Computed values

GaAl6BAs8 in P3m1, trigonal by PBE+D3 (remark: doubtful: it includes the strain energy of another functional's geometry) → enthalpy of formation -0.33 eV/atom
rock-salt AgBr by r²SCAN → V/N 24.2 Å^3/atom [measured: volume = 24.04 Å³/atom (diffraction)]
Al2Ga2InAs5 in R3m, rhombohedral by MACE-MPA-0 (machine-learned potential) → compression modulus 66 GPa
InBi2SbTe6, neutral tellurium vacancy (V_{Te}) (next to 2 Bi and 1 In) in a sheet, 20-site supercell by GGA-PBEsol (remark: doubtful) → IP 4.97 eV